Simulation summary

With diffusion Monte Carlo, we obtain for antimonselite (Sb2Se3) (structure relaxed with r2SCAN+rVV10) a cohesive energy of 2.83 eV per atom. Experimentally, Sb2Se3 (Pnma) has a cohesive energy of 2.82 eV per atom (heats of formation).
With vdW-DF2, we obtain for ilmenite (FeTiO3) a bulk elastic modulus of 155 GPa. As measured, it has a bulk modulus of 177 GPa (ilmenite, K' fixed at 4, high-pressure X-ray diffraction).
Calculations on cubic BaZrO3 in Pm-3m, no. 221 with DFT (PBEsol) yield a shear modulus of a randomly oriented polycrystal of 98.1 GPa, an E (polycrystalline average) of 245 GPa, an aggregate Poisson's ratio of 0.250, a second-order elastic constant C11 of 324 GPa, a second-order elastic constant C12 of 82.8 GPa and a second-order elastic constant C13 of 82.8 GPa. Experimentally, it has a shear modulus of 97.2 GPa (polycrystal, 96% dense, 298 K), a Young's modulus of 240.5 GPa (polycrystal, 96% dense, 298 K) and a Poisson's ratio of 0.31.
Calculations on rock-salt NaF in Fm-3m with PBE+D3 yield a bulk elastic modulus of 50 GPa. Experiment gives NaF (Fm-3m) a bulk modulus of 46.5 GPa (rocksalt, 293 K).
Calculations on CeTe3 in Cmcm with r2SCAN meta-GGA yield a Ce spin moment of 0.96 μ_B.
With r2SCANh, we obtain for beta-NaBH4 in P4_2/nmc, no. 137 a shear modulus of a randomly oriented polycrystal of 12.1 GPa, an E (polycrystalline average) of 30.8 GPa and an aggregate Poisson's ratio of 0.269.
With r2SCAN+rVV10, we obtain for alpha-Cr a longitudinal wave velocity v_l of 6.45 km s⁻¹, a shear-wave speed of 4.33 km s⁻¹ and a T_Debye of 600 K. Experimentally, it has a longitudinal speed of sound of 6850 m/s (A2 (bcc), 323 K), a transverse speed of sound of 3.999 km/s (bcc, polycrystal) and a Debye temperature of 630 K (calorimetric, low-temperature limit).
Calculations on weissbergite (TlSbS2) in P-1, no. 2 with B3LYP (remark: it relaxed far from the starting structure; of the electrons alone, at long wavelengths) yield a refractive index of 2.40 and a birefringence magnitude of 0.569.
With BLYP, we obtain for rock-salt SrS in Fm-3m a V/N of 29.0 Å³/atom. In experiments on it, the volume is 27.14 Å³/atom (diffraction).
Calculations on YNi2B2C in I4/mmm with HSE06+D3 yield a T_Debye of 544 K. In the lab, it shows a Debye temperature of 489 K (calorimetric, specific heat).
With HSE06 hybrid DFT, we obtain for Na2Te in Fm-3m, no. 225 a unit-cell parameter a of 7.294 Å. As measured, it has a = 7.31 Å (fluorite, X-ray diffraction).
With r2SCAN+D4, we obtain for beryllonite (NaBePO4) a V/N of 10.5 Å³/atom. Experiment gives NaBePO4 (P21/c) a volume of 10.74 Å³/atom (diffraction).
With optB88-vdW, under hydrostatic pressure, we obtain for scheelite-type BaWO4 a bulk elastic modulus of 63 GPa. When BaWO4 (I41/a) is measured, the bulk modulus is 57 GPa (scheelite, powder x-ray diffraction under pressure).
Calculations on CaMg2 in P63/mmc with PBE+D3 yield a V/N of 27.0 Å³/atom. In the lab, it shows a volume of 28.74 Å³/atom (293 K, diffraction).
With HSE06+D3, we obtain for LiCa3OsO6 in R-3c an Os spin moment of 1.36 μ_B. When LiCa3OsO6 (R-3c) is measured, the ordered moment is 2.2 μB (for Os, neutron powder diffraction).
Calculations on YbCd6 in I23, no. 197 with HSE06+D3 yield a formation energy from the elements of -0.23 eV per atom.
With PET-MAD (a learned potential that was trained on r2SCAN), at its own relaxed structure and not DFT's, we obtain for rock-salt ZrN in Fm-3m, no. 225 a formation energy from the elements of -1.95 eV per atom. In experiments on ZrN (Fm-3m), the formation enthalpy is -365.5 kJ/mol, or -1.894 eV/atom (B1).
With PBEsol, harmonic, on the crystal relaxed again in that, we obtain for chalcopyrite AgGaS2 in I-42d, no. 122 a top Γ-point phonon frequency ν_max with the long-range dipole-dipole (LO-TO) correction of 381 cm^-1.
With G₀W₀@HSE06, we obtain for BaLa2In2Se7 in Pbam, no. 55 (structure relaxed with r2SCAN+rVV10) a calculated band gap of 1.92 eV.
With BLYP, we obtain for CsMnBr3 in P6_3/mmc, no. 194 (remark: from a calculation that gave no moduli) a second-order elastic constant C11 of 14.8 GPa, a second-order elastic constant C12 of 5.8 GPa, a second-order elastic constant C13 of 3.3 GPa, a second-order elastic constant C33 of 28.8 GPa, a second-order elastic constant C44 of 0.2 GPa and a second-order elastic constant C66 of 4.5 GPa. In the lab, it shows a C33 of 39.3 GPa (single crystal, 298 K, ultrasonic phase comparison) and a C44 of 2.9 GPa (single crystal, 298 K, ultrasonic phase comparison).
Calculations on Li2GeO3 in Cmc21 with PBE+D3 yield a shear modulus of a randomly oriented polycrystal of 42.4 GPa, an E (polycrystalline average) of 107 GPa, an aggregate Poisson's ratio of 0.262, a second-order elastic constant C11 of 133 GPa, a second-order elastic constant C12 of 48.8 GPa and a second-order elastic constant C13 of 48.9 GPa.
With B3LYP, we obtain for AlB2-type VB2 a unit-cell parameter a of 2.985 Å and a cell parameter along the c axis of 3.036 Å. Measurements on it find a = 2.998 Å.
Calculations on Zr2Ag in I4/mmm, no. 139 with rev-vdW-DF2 yield a unit-cell parameter a of 3.236 Å and a cell parameter along the c axis of 12.029 Å. Experimentally, it has a = 3.253 Å (C11b).
Calculations on rhombohedral LaAlO3 with HSE06 hybrid DFT yield a second-order elastic constant C33 of 399 GPa, a second-order elastic constant C44 of 123 GPa and a second-order elastic constant C66 of 103 GPa. Measurements on it find a C33 of 411 GPa (Brillouin scattering and ultrasound), a C44 of 121 GPa (Brillouin scattering and ultrasound) and a C66 of 93 GPa (Brillouin scattering and ultrasound).
Calculations on CaB4O7 in P2_1/c, no. 14 with PET-MAD (a learned potential that was trained on r2SCAN), at its own relaxed structure and not DFT's yield a formation energy from the elements of -2.81 eV per atom. As measured, CaB4O7 (P21/c) has a formation enthalpy of -798.8 kcal/mol (single crystal, 298 K).
With r2SCAN+rVV10, we obtain for rock-salt EuS in Fm-3m a formation energy from the elements of -2.49 eV per atom. Experiment gives it a formation enthalpy of -451.9 kJ/mol (cubic, 298 K).
Calculations on CdCr2S4 thiospinel with HSE06+D3 (remark: D3 may have made this false) yield a V/N of 18.7 Å³/atom. Experimentally, it has a volume of 19.05 Å³/atom (diffraction).
Calculations on SnGeS3 in P2_1/c, no. 14 with OFR2 yield a unit-cell parameter a of 7.343 Å, a lattice constant b of 10.191 Å, a cell parameter along the c axis of 6.821 Å and a lattice angle β of 105.14 degrees. As measured, it has b = 10.22, c = 6.873 Å (on the paper's own axes).
Calculations on LiBaF3 in Pm-3m, no. 221 with HSEsol yield a unit-cell parameter a of 3.939 Å. In experiments on it, a = 3.995 Å (perovskite).
Calculations on Tl-2212 (Tl2Ba2CaCu2O8) with revPBE+D3 yield a magnetic moment of 0.00 Bohr magnetons per atom.
With an optimally tuned hybrid with spin-orbit coupling, we obtain for KH3Se2O6 in Pbcn, no. 60 (structure relaxed with r2SCAN+rVV10) a calculated band gap of 7.58 eV. Experiment gives it an optical gap of 4.9 eV (single crystal, 298 K, approximate value, optical absorption edge).
Calculations on orthorhombic perovskite NaMnF3 with BLYP yield a formation energy from the elements of -2.66 eV per atom.